First-principles data

Ce2Cu2Hg (space group Cmmm) by HSE06 → ΔHf -0.37 eV atom⁻¹
MgMo2O4 (space group Fd-3m) by HSE06 → computed bandgap 2.62 eV
delafossite copper scandium oxide (space group R-3m, No. 166) by HSE06 → computed bandgap 3.60 eV; vs measured: optical gap 3.88 eV (3-layer polytype, powder, UV-vis absorption spectra)
monoclinic AlGaO3 by r2SCAN → mass per unit volume 4.89 g/cm³, decomposition energy ΔEd (compound minus competing phases) 2 meV atom⁻¹, cohesive energy per atom 5.69 eV atom⁻¹
Mn2YGeSi (space group I4mm, No. 107) by r2SCAN → bulk elastic modulus 91 GPa
Al2GaTa (space group I4/mmm, No. 139) by the RPA on the bulk modulus (on r2SCAN's orbitals) → RPA bulk modulus 137 GPa
CoRh2O4 (space group Fd-3m) by HSE06 → volume per atom 10.9 Å³/atom
Pb4Pd3Y4 (space group R3, No. 146), double counting: fixed, kelvin: 600 by PBEsol+DMFT at 600 K with a fixed double counting, paramagnetic → DMFT-calculated electronic gap of the paramagnet 0.0 eV, DMFT mass renormalization 1.00, DMFT Sommerfeld coefficient per mole of formula units 12.7 mJ/(mol K²), largest long-lived local moment along one axis in paramagnetic DMFT 0.00 μB, maximum DMFT instantaneous local moment √⟨m_z²⟩ 0.72 μB
MoW2Ti3B4 (space group Amm2, No. 38) by r2SCAN → ΔHf -0.68 eV atom⁻¹
WC-type vanadium mononitride by r2SCAN → magnetization M 0.00 Bohr magnetons per atom
CoC5H5O4NS·3H2O (space group P21) by r2SCAN+rVV10 → ΔHf -0.73 eV atom⁻¹
L21 SnZrCo2 by r2SCAN (remark: not an altermagnet) → current spin polarization P (maximized over direction) 0.00 %, max. AM spin splitting 0.00 eV, mean altermagnetic spin-splitting energy ⟨ΔE⟩ 0.000 eV
VIn3O6 (space group R-3, No. 148) by r2SCANh → magnetization M 0.20 Bohr magnetons per atom
B20 SnRh by r2SCAN → magnetization M 0.00 Bohr magnetons per atom
SrAg2Se2 (space group P-3m1) by AFQMC on cohesion (against r2SCAN) → cohesive energy correction ΔE_coh from AFQMC -0.05 eV atom⁻¹
Na2UO4 (space group Pbca) by r2SCAN → mass per unit volume 5.75 g/cm³, decomposition energy ΔEd (compound minus competing phases) 18 meV atom⁻¹, cohesive energy per atom 5.51 eV atom⁻¹; vs measured: Na2UO4 (orthorhombic, Fmmm): density 5.51 g/cm³
BaPt5Ge2 (space group Immm), (110) surface by r2SCAN → WF 3.62 eV
K2NiF4-type CrSr2O4 by r2SCAN → volume per atom 12.8 Å³/atom; vs measured: CrSr2O4 (Pna21): volume 14.80 Å³/atom (diffraction)
Al2IrO6 (space group P42/mnm), (110) surface by r2SCAN → WF 6.92 eV
Bi5AgS8 (space group C2/m, No. 12) by HSE06 → E (HSE06) 44 GPa, G 17 GPa, modulus of volume elasticity 36 GPa, smallest directional shear modulus 7.6 GPa, minimum Poisson's ratio over all directions -0.071
Fe11O12 (space group P-1) by HSE06 → mass per unit volume 5.73 g/cm³, decomposition energy ΔEd (compound minus competing phases) 31 meV atom⁻¹
AuK3Ge4 (space group Pmmn, No. 59) by r2SCAN → ΔHf -0.32 eV atom⁻¹
CrAlSbO6 (space group P-421m, No. 113) by HSE06 → computed bandgap 0.79 eV
Cu2Sb-type manganese aluminum germanide (space group P4/nmm, No. 129) by r2SCAN → magnetization M 0.80 Bohr magnetons per atom; vs measured: saturation moment per atom 0.567 μB (Cu2Sb type, spontaneous moment)
Al4CO4 (aluminium tetraoxycarbide) (space group Cmc21, No. 36) by r2SCAN+rVV10 → bulk elastic modulus 139 GPa
ZnBa2O3 (space group C2/c, No. 15) by r2SCAN → bulk elastic modulus 83 GPa
Ga2Ta5C3 (01-18) surface (space group R-3m, No. 166) by r2SCAN → surface energy σ 2.38 J m-2
KGdCuO3 (space group C2/m) by r2SCAN+U+rVV10 → ΔHf -2.29 eV atom⁻¹
VTi15O24 (space group P1, No. 1) by r2SCAN+U → G 74 GPa, elastic modulus 198 GPa
EuMg2H6 (space group P4/mmm) by r2SCAN → computed Eg (H fully extracted) 0.00 eV
ZnNi5Fe4 (111) surface (space group Pmmm, No. 47) by r2SCAN → surface energy σ 2.30 J m-2
Be2CaP2 (space group P-3m1, No. 164) by r2SCAN → G 66 GPa, elastic modulus 156 GPa